Calculated properties

formula & symmetry & functional & enthalpy of formation [eV/atom] & experiment \\
\hline
monoclinic MgGeP$_{2}$O$_{8}$ & C2/m & SevenNet-0 (machine-learned potential) & -2.21 & - \\
tetragonal ordered BaScAs$_{0.25}$P$_{0.75}$ & I4mm & GGA-PBEsol & -0.98 & - \\
Ca3V2O8 & C2/m & GGA-PBEsol & -2.89 & Ca3V2O8 (R3c): formation enthalpy -3780 kJ/mol, or -3.01 eV/atom (298 K, thermochemical tables) \\
rhombohedral Ca$_{2}$NiPt$_{3}$ & R$\bar{3}$m & GGA-PBEsol & -0.80 & - \\
tetragonal RbAg$_{2}$CuS$_{2}$ & I4/mmm & MACE-MPA-0 (machine-learned potential) & -0.35 & - \\
RbLiBr2 & Immm & GGA-PBEsol & -1.76 & - \\
BaNiSO & Cmcm & HSE06 hybrid DFT & -1.42 & - \\
trigonal Zr$_{3}$Hf$_{2}$AlC$_{2}$ & P3m1 & SevenNet-0 (machine-learned potential) & -0.59 & - \\